Formula	Symmetry	Case	Theory	Remark	Result	experiment
MoSSe	R3m, no. 160	nanosheet, 4 layers	HSE06+D3	-	mean distance to the nearest neighbour 2.427 Å; height between the outermost atoms 22.26 Å; mean spacing of the layers 6.333 Å	-
Ca5SbP2	I4/mcm, no. 140	V_Ca⁰ center (3-fold site), 32-atom cell	DFT (LDA)	-	density of states within about 0.4 eV of the Fermi level 0.232 states/eV per atom	-
hcp Ru	P63/mmc	Ta substituting for Ru, 1 in 36	DFT-PBEsol	-	substitution energy -0.59 eV	-
In3SbS6(010)	P2_1/m, no. 11	7.7 Å film	DFT-PBEsol	-	surface energy 0.38 J/m2	-
TiWRu3Co2Ni	I212121	-	PET-OMat-S (machine-learned potential)	-	bulk modulus 233 GPa	-
Al5P4Sb	R3m	S substituting for P (site 1 of 4), 1 in 12	DFT-r2SCAN	-	calculated widest gap near the Fermi level 0.329 eV; calculated gap between filled and empty levels 0.000 eV	-
InLa2Si2	P4/mbm, no. 127	Ge_Si center, 1 in 12	DFT-r2SCAN	-	lattice constant a 7.557 Å; lattice constant c 4.485 Å; mean distance from the doped site to its nearest neighbour 2.425 Å; change in volume per atom 0.301 %	-
AlTiN	I-4m2, no. 119	-	PBEsol+DMFT	-	largest lasting moment of a d shell in the paramagnet 0.200 μB; largest instantaneous moment of a d shell 1.551 μB; mass enhancement of the quasiparticles 1.257	-
Mo3CrC2N2	P3m1, no. 156	V_C⁰ center (next to 6 Mo), 32-atom cell	DFT-HSE06	-	density of states within about 0.4 eV of the Fermi level 0.344 states/eV per atom	-
MnAu6Ag2	C2/m	-	DFT-r2SCAN	-	density of states within about 0.2 eV of the Fermi level 0.269 states/eV per atom; spin polarisation near the Fermi level -2.39 %; largest spin moment on one atom 4.419 μB	-
TiHf2Te6	P-3m1, no. 164	I_Te center (site 1 of 3), 1 in 24	rVV10	-	substitution energy -0.44 eV	-
nickel monoboride(110)	I4_1/amd, no. 141	5.2 Å film	DFT (LDA)	doubtful: it includes the strain energy of another functional's geometry	surface energy 2.21 J/m2	-
CdHg2Zn2Te5	I-4m2	(100) surface, 8.9 Å film	DFT-HSE06	-	electron affinity 3.81 eV	-
SnZr3(111)	Pm-3m, no. 221	15.3 Å film	r2SCAN+SOC	-	work function 4.07 eV	-
cesium tetrabromogallate(100)	Pnma, no. 62	12.2 Å film	DFT-r2SCAN	-	calculated band gap 4.04 eV	-
NbWIrO9	P3	neutral H interstitial, 36-atom cell, from the pure elements	r2SCAN+SOC	doubtful: it includes the strain energy of another functional's geometry	defect formation energy -1.91 eV	-
ZnCu2GeTe4	I-4, no. 82	vanadium-for-Cu substitution (site 2 of 2), 1 in 8	DFT-r2SCAN	-	lattice constant a 6.059 Å; lattice constant c 12.09 Å; mean distance from the doped site to its 4 nearest neighbours 2.641 Å; change in volume per atom 2.018 %	-
pyrite platinum pernitride	-	Cr_Pt center, 1 in 8	DFT-PBEsol	doubtful: the moment doesn't fit the electron count, so bands are partly filled on this k-mesh	net spin moment of the cell 2.633 μB; largest spin moment on one atom 2.530 μB	-
Co3IrRu	-	film with its surfaces parallel to the (010) planes, about 7 Å thick (on the ordered crystal's own axes), with Rh for the outermost Co	DFT-PBEsol	-	mean distance to the nearest neighbour 2.494 Å; height between the outermost atoms 5.635 Å; distance from a replaced site to the nearest atom of the rest of the film 2.443 Å	-
Zn2HgS3(11-20)	P3m1, no. 156	3.9 Å film	DFT-r2SCAN	-	electron affinity 3.76 eV	-
BiCrF6	R-3	neutral Bi-on-Cr antisite, 32-atom cell, from the pure elements	AM05	doubtful: it includes the strain energy of another functional's geometry	defect formation energy 1.61 eV	-
GaFe4V3	Pmmm, no. 47	-	DFT-PBEsol	-	density of states within about 0.4 eV of the Fermi level 1.067 states/eV per atom; spin polarisation near the Fermi level 28.94 %; shear modulus (Hill average) 92.06 GPa; Young's modulus (Hill average) 245.1 GPa; largest spin moment on one atom 1.107 μB; Poisson's ratio (Hill average) 0.331	-
molybdenum monoboride	C2/c, no. 15	Ru_Mo center, 1 in 14	AM05	-	density of states within about 0.4 eV of the Fermi level 0.452 states/eV per atom	-
Zn4HgSeTe4	Cm	-	DFT-PBEsol	-	lattice constant a 7.400 Å; lattice constant b 4.301 Å; lattice constant c 17.73 Å; density 6.248 g/cm³; mean distance to the nearest neighbour 2.589 Å; mean distance from Zn to its 4 nearest neighbours 2.600 Å	-
Al2GaY	P4/mmm, no. 123	V_Al⁰ center, 32-atom cell	DFT-HSE06	-	density of states within about 0.4 eV of the Fermi level 0.283 states/eV per atom	-
AlMo2C(11-20)	R3m, no. 160	4.5 Å film	DFT-PBEsol	-	surface energy 2.77 J/m2	-
AgSbS2	Pnma	-	DFT (LDA)	-	calculated band gap 1.12 eV	AgSbS2 (miargyrite, monoclinic, Cc): band gap = 1.72 eV (powder, diffuse reflectance spectroscopy)
InAu4P10	R3m, no. 160	-	vdW-DF-C09	-	density of states within about 0.4 eV of the Fermi level 0.278 states/eV per atom	-
IrMgRbCl6(11-20)	P312, no. 149	12.5 Å film	DFT-r2SCAN	-	ionization energy 6.45 eV	-
AgCsTeS3	P2_1/c, no. 14	Se_S center (site 3 of 3), 1 in 12	DFT-PBEsol	-	substitution energy 0.14 eV	-
Pd5Ir	Amm2, no. 38	-	PET-OMat-S (machine-learned potential)	-	energy of formation 0.09 eV/atom	-
BaPtPdAl2	Cmme	Rb substituting for Ba, 1 in 6	DFT-r2SCAN	-	density of states within about 0.4 eV of the Fermi level 0.526 states/eV per atom	-